DFT results

According to PBEsol, Ti3Nb2N5 in I4/mmm has a density of states within about 0.4 eV of the Fermi level of 0.403 states/eV per atom.

At the r2SCAN level, nickel-site gold (Au_Ni) in NiPtHf2Ge2 in No. 115 (on 1 of 4 sublattice sites) (remark: doubtful: it includes the strain energy of another functional's geometry) shows a substitution energy of 1.35 eV.

According to PBEsol, In2AlF9 in No. 164 has an elastic Debye temperature of 448.7 K.

Experimentally, InN (P63mc) has a volume of 15.39 Å³/atom (diffraction). According to AM05, cubic indium nitride has a volume of 15.9 Å³/atom.

According to r2SCAN, Rb2MgZnH6 in Fm-3m has a calculated band gap of 0.89 eV.

At the PBE level, Si2GeO6 in No. 5 shows a calculated widest gap near the Fermi level of 4.559 eV and a calculated gap between filled and empty levels of 4.559 eV.

At the optB88-vdW level, the FeNi (11-20) surface in No. 187 (8.6 Å thick) shows a work function of 4.04 eV.

According to r2SCAN, WGeSi in No. 107 has an energy of formation of -0.06 eV/atom.

According to PBE+D3, Al3InAs4 in P-43m has a highest zone-centre vibration of the computed cell of 362.3 cm⁻¹.

According to PBEsol, AgFe in No. 123 has a volume of 14.2 Å³/atom.

At the PET-OMat-S (machine-learned potential) level, a neutral silicon monovacancy (V_Si) (next to 1 Ge, 4 Si, 4 Ta and 1 W) in W3Ta2Ge5Si5 in No. 8 (relative to the pure elements, supercell of 45 atoms) shows a defect formation energy of 2.49 eV.

At the PBE level, Mg substituting for Y (site 2 of 2) in cubic Y2O3 in Ia-3 (1 in 16) shows a lattice constant a of 10.62 Å, a mean distance from the doped site to its 6 nearest neighbours of 2.236 Å and a change in volume per atom of -1.132 %.